First-principles data

r2SCAN+rVV10 run on MnO₄Sb [#88] finished: formation energy = -1.85 eV/atom
PET-MAD run on rubidium potassium palladium carbide (RbK₃Pd₂C₄) [#156], temperature: 800 finished: mean linear thermal expansion from 300 K to 800 K in dynamics under a universal potential = 25.1 10⁻⁶/K, largest less least expansion among the cell's axes, from 300 K to 800 K, in dynamics under a universal potential = 51.1 10⁻⁶/K
r2SCAN run on CoBe4C [Cmcm] finished: formation energy = -0.21 eV/atom
r2SCAN+rVV10 run on potassium gallium titanium oxide (K₅GaTi₂O₈) [#2], no spin finished: calculated least direct gap = 3.04 eV
r2SCAN+U run on nickel aluminum oxide (Ni₃Al₂O₈) [#12] finished: volume = 9.9 Å³/atom
PBEsol, on the structure from r2SCAN+rVV10, of the electrons alone run on KN3 [P4/mmm] finished: refractive index in PBEsol = 1.580, birefringence in PBEsol = 0.421; vs experiment: KN3 (I4/mcm): size of the birefringence = 0.14 (at 589 nm, approximate value)
r2SCAN run on rubidium rhodium oxide (Rb₃RhO₄) [#139] finished: largest atomic moment = 1.32 μB, magnetisation = 0.29 T
PBE run on F₂HNa [#62], no spin finished: formation energy = -2.21 eV/atom; vs experiment: F2HNa (R-3m): formation enthalpy = -920.5 kJ/mol (298.15 K, evaluated thermochemical table)
r2SCAN run on lanthanum magnesium germanide (La₂MgGe₂) [#127] finished: density = 5.68 g/cm³, cohesive energy = 4.32 eV/atom, states at Fermi level = 0.34 per eV per atom
r2SCAN run on MgSc2O4 [Cmcm] finished: volume = 10.9 Å³/atom
r2SCAN run on BBa₃N₃ [#123] finished: net magnetic moment = 0.00 μB/atom
r2SCAN+U run on La4Co4O11 [P1] finished: formation energy = -2.55 eV/atom
PBE run on Ge₃I₈Y₈ [#166] finished: volume = 36.9 Å³/atom
r2SCAN run on CdClO₁₅Rb₄V₅ [#75] finished: electronic permittivity by r2SCAN = 3.30
PBE run on terbium iron silicide (TbFeSi) [#129] finished: volume = 17.9 Å³/atom
PBE run on β-BiKP₂Se₆ finished: formation energy = -0.41 eV/atom